DFT results

r2SCAN gives body-centered cubic Ta (remark: doubtful) an electron-phonon coupling constant λ of 1.023. In the lab, Ta (Im-3m) shows an electron–phonon coupling constant of 0.65 (by McMillan's formula, from Tc and Debye temperature, mu* = 0.13). revPBE gives NbTaC2 [P4/nmm] a DOS near E$_{F}$ (about ±0.2 eV) of 0.341 states/eV per atom. PET-OMat-S (machine-learned potential) predicts that InAl2PAs2 [P3m1] (-0.75% uniaxial strain along [1-100]) has a mean atomic volume of 24 Å3/atom. AM05 predicts that BNO$_{4}$ [I$\bar{4}$] has a calculated E$_{g}$ of 6.5 eV. PBEsol gives L12 Ni$_{3}$Ge [Pm$\bar{3}$m] (uniaxial strain ∥ [111]: +1.6%) (remark: doubtful) a DOS near E$_{F}$ (about ±0.2 eV) of 0.484 states/eV per atom. r2SCAN predicts that ordered Sn$_{0.75}$Si$_{0.25}$O$_{2}$ [Immm] (remark: doubtful: it includes the strain energy of another functional's geometry) has a formation energy per atom of -2.1 eV atom⁻¹. PBEsol predicts that AlSrSiH [P3m1] (biaxial ε$_{∥}$ = -2.25%, (0001) plane) has a calculated min. direct gap of 1.425 eV. PBEsol predicts that IrRu$_{3}$ [P$\bar{6}$m2] has a formation energy per atom of 0.0 eV atom⁻¹. PBE predicts that α-Sn (biaxial ε$_{∥}$ = -3%, (001) plane) has a DOS near E$_{F}$ (about ±0.2 eV) of 0.084 states/eV per atom, a strain energy of 11.53 meV atom⁻¹ and a direction-averaged in-plane stress σ$_{ip}$ (positive for tension) of -1.781 GPa. r²SCAN+D3(BJ) predicts that Ga$_{3}$P$_{2}$Sb [I$\bar{4}$m2] has a calculated E$_{g}$ of 0.9 eV. Experiment gives Ga3P2Sb (alloy, F-43m) a band gap of 1.65 eV (film). WC predicts that Cu3Au-type Rh$_{3}$Hf has a DOS near E$_{F}$ (about ±0.2 eV) of 0.845 states/eV per atom and an average Fermi velocity of 4.425 10⁵ m/s. vdW-DF-cx gives fluorite-type LuH$_{2}$ (biaxial ε$_{∥}$ = +2.25%, (001) plane) a DOS near E$_{F}$ (about ±0.2 eV) of 0.196 states/eV per atom, an average Fermi velocity of 7.137 10⁵ m/s, a strain energy of 5.187 meV atom⁻¹ and a direction-averaged in-plane stress σ$_{ip}$ (positive for tension) of 3.510 GPa. r2SCAN predicts that rock-salt HfN (under an applied pressure of 1.5 GPa) has a DOS near E$_{F}$ (about ±0.2 eV) of 0.298 states/eV per atom, an average Fermi velocity of 11.11 10⁵ m/s, a Drude plasma energy ħω_p averaged over directions of 9.382 eV and a ⟨ρλ⟩ (orientational average) of 6.558 10⁻¹⁶ Ω m². Experimentally, HfN (Fm-3m) has a plasma energy of 7.3 eV (film, 295 K, Drude-Lorentz fit to published optical spectra). SCAN predicts that Ni2TlS2 [I4/mmm] has a DOS near E$_{F}$ (about ±0.2 eV) of 0.860 states/eV per atom. revTPSS predicts that Pd$_{2}$CaAs$_{2}$ [I4/mmm] has a calculated E$_{g}$ of 0.0 eV. In the lab, it shows a band gap of 0 eV (ThCr2Si2 type, collapsed tetragonal, a metal, no gap). PBEsol predicts that Ga2AlN3 [P3m1] (+3% biaxial strain in the (0001) plane) has a C$_{13}$ of 65.64 GPa, a C$_{33}$ of 355.8 GPa, a C$_{44}$ of 96.96 GPa, a strain energy of 25.97 meV atom⁻¹, a direction-averaged in-plane stress σ$_{ip}$ (positive for tension) of 12.32 GPa and a polycrystalline Poisson's ratio ν (Hill average) of 0.223. PBE+D3(BJ) predicts that rock-salt MgS [Fm-3m] (+2% biaxial strain in the (001) plane, other dimensions held) has a strain energy of 8.423 meV atom⁻¹ and a direction-averaged in-plane stress σ$_{ip}$ (positive for tension) of 3.540 GPa. TPSS gives Rh$_{2}$LaB$_{2}$C [I4/mmm] (remark: doubtful: it includes the strain energy of another functional's geometry) a formation energy per atom of -0.6 eV atom⁻¹. PBEsol gives K2AgP [Cmcm] a mean atomic volume of 27 Å3/atom. As measured, it has a volume of 28.14 Å³/atom (diffraction). PBEsol predicts that ordered ZnS$_{0.5}$Te$_{0.5}$ [P3m1] has a shear modulus (VRH average) of 26.70 GPa, a VRH Young's modulus of 69.83 GPa, a C$_{11}$ of 97.36 GPa, a C$_{12}$ of 43.64 GPa and a C$_{13}$ of 35.75 GPa. r²SCAN+D3(BJ) predicts that 2H-SnS$_{2}$ [P$\bar{3}$m1] (under an applied pressure of 0.5 GPa) has a mean atomic volume of 23 Å3/atom. GLLB-SC predicts that Zn$_{2}$HgS$_{3}$ [P3m1] has a calculated E$_{g}$ of 1.7 eV. PBEsol+D3(BJ) predicts that LiZnP [F-43m] (at 4 GPa) has a mean atomic volume of 14 Å3/atom. Experiment gives LiZnP (F-43m) at ambient pressure a volume of 16.08 Å³/atom (diffraction). PET-OMAD-S (machine-learned potential) gives GaAlAu [F$\bar{4}$3m] a transverse sound velocity v$_{t}$ of the polycrystalline aggregate of 1.488 km s⁻¹ and a θ$_{D}$ from elastic constants of 190.5 K.